Mg2IrSi2 in P4/mbm, (100) surface, 6.2 Å film
functional: r2SCAN+SOC
γ_surf: 1.6 J m-2

Na2Li2V4Se5S3 in No. 8
functional: DFT-HSE06
computed VBM–CBM gap: 0.7 eV

LaCu2F6(110) surface in No. 12, thickness t = 14.7 Å
functional: DFT-r2SCAN
total magnetic moment per atom: 0.1 μB/atom

PtAuBi6 in No. 12, neutral missing Au atom, 32-atom host supercell, chemical potentials taken from the elemental phases
functional: DFT-PBEsol
formation energy E_f: 0.4 eV

PrSF(100) surface in No. 129, thickness t = 5.8 Å
functional: DFT-HSE06
electron affinity: 3.3 eV

Fe2Ni5(110) surface in No. 15, thickness t = 8.0 Å
functional: HSE12s
remark: doubtful: it includes the strain energy of another functional's geometry
γ_surf: 1.6 J m-2

La3Sn4Bi in No. 140
functional: DFT-PBEsol
electronic density of states near the Fermi level (within about 0.4 eV): 0.592 states/eV per atom

Sc3Zn2In in P4/mmm, (101) surface, 9.5 Å film
functional: HSEsol
electronic density of states near the Fermi level (within about 0.2 eV): 0.616 states/eV per atom

Mg6S5Te in No. 21
functional: DFT-HSE06
computed VBM–CBM gap: 3.5 eV

InGa2AlSe6 in No. 15
functional: DFT-PBEsol
remark: doubtful: a label or description may not fit the structure that was computed
atomic volume: 24 A^3/atom

CoPt2Pd in R-3m
functional: DFT-r2SCAN
computed VBM–CBM gap: 0.0 eV

CoNi3Cu2Al6 in No. 38, neutral missing Ni atom (site 3 of 3), 24-atom host supercell, chemical potentials taken from the elemental phases
functional: DFT-HSE06
remark: doubtful: it includes the strain energy of another functional's geometry
formation energy E_f: 1.3 eV

Ge7Si5 in No. 6, neutral Si interstitial, 24-atom host supercell, Ge-rich regime
functional: DFT-HSE06
remark: doubtful: it includes the strain energy of another functional's geometry
formation energy E_f: 4.3 eV

BaAlSiF in No. 129, neutral missing F atom, 32-atom host supercell, chemical potentials taken from the elemental phases
functional: r2SCAN+rVV10
formation energy E_f: 5.8 eV

Y2Pd6B in No. 123
functional: DFT (LDA)
electronic density of states near the Fermi level (within about 0.4 eV): 0.374 states/eV per atom

RuNi4(110) surface in No. 87, thickness t = 7.9 Å
functional: DFT-HSE06
work function: 4.6 eV

KAgCl3 in No. 15, neutral missing Cl atom (2-fold site), supercell size: 30 atoms
functional: PBE0-1/3
remark: doubtful: the moment doesn't fit the electron count, so bands are partly filled on this k-mesh
computed max. energy gap near EF: 2.714 eV
computed gap between the highest occupied and lowest unoccupied levels: 0.000 eV
total spin moment per cell: 2.001 μ_B
largest local magnetic moment (spin contribution): 0.264 μ_B

Ga2S2Te, I substitutional on Te in a sheet, 1 out of 12
functional: DFT-HSE06
work function: 5.4 eV

FeAlF6 in No. 163, neutral missing Fe atom, supercell size: 48 atoms
functional: DFT-PBEsol
remark: doubtful: this method may have relaxed the cell to another structure than the given one
total spin moment per cell: 22 μ_B
largest local magnetic moment (spin contribution): 3.974 μ_B

MgNiSi in No. 129, Au substitutional on Ni, 1 out of 8
functional: DFT-r2SCAN
electronic density of states near the Fermi level (within about 0.4 eV): 0.476 states/eV per atom

VAu8 in I4/mmm
functional: MACE-MPA-0 (machine-learned potential)
remark: not the ground state
atomic volume: 18 A^3/atom

PdHg in No. 198
functional: DFT-r2SCAN
formation enthalpy: -0.2 eV atom⁻¹
experiment: PdHg (P4/mmm): formation enthalpy = -11.3 kcal/mol

TiWNi2Si2 in P21/m, (010) surface, 5.4 Å film
functional: GAM
remark: doubtful: it includes the strain energy of another functional's geometry
γ_surf: 3.2 J m-2

Pd2NiAu in R-3m, (11-20) surface, 4.1 Å film
functional: HSE12s
remark: doubtful: the run may have ended in a false, metastable or unconverged electronic or spin state
electronic density of states near the Fermi level (within about 0.2 eV): 0.308 states/eV per atom
spin polarization around the Fermi energy: -33.05 %
largest local magnetic moment (spin contribution): 1.411 μ_B

VMo4 in C2/m, (100) surface, 6.3 Å film
functional: HISS
work function: 4.1 eV

KGaPH in No. 156, As substitutional on P, 1 out of 9
functional: GW (G₀W₀@r2SCAN)
computed max. energy gap near EF: 2.994 eV
computed gap between the highest occupied and lowest unoccupied levels: 2.994 eV

yttrium scandate(10-11) surface in No. 148, thickness t = 9.1 Å
functional: DFT-HSE06
mean nearest-neighbour (NN) spacing: 2.045 Å
slab thickness d between the centres of the outermost atoms: 8.467 Å
shortest interatomic distance: 1.936 Å

NbAu4Ag in No. 123
functional: DFT-HSE06
computed VBM–CBM gap: 0.0 eV

3R-tungsten disulfide in No. 160
functional: GFN1-xTB (tight binding)
remark: doubtful: it relaxed to a cell whose proportions differ from the given one's by over 8%
atomic volume: 17 A^3/atom
experiment: volume = 17.74 Å³/atom (diffraction)

Hf4MnRh3 in No. 123
functional: MACE-MPA-0 (machine-learned potential)
isotropic shear modulus μ (Hill approximation): 51.91 GPa
VRH Young's modulus: 140.6 GPa
elastic modulus C11: 222.7 GPa
elastic modulus C12: 123.8 GPa
elastic modulus C13: 136.5 GPa
elastic modulus C33: 208.9 GPa

CuInS2 in R3m, (11-20) surface, 3.9 Å film
functional: r2SCAN+D4
ionization potential (IP): 5.6 eV
experiment: CuInS2 (I-42d): ionisation energy = 5.05 eV

TaW in No. 2, neutral missing W atom (site 4 of 4), 32-atom host supercell, W-rich regime
functional: SG4
remark: doubtful: it includes the strain energy of another functional's geometry
formation energy E_f: 4.8 eV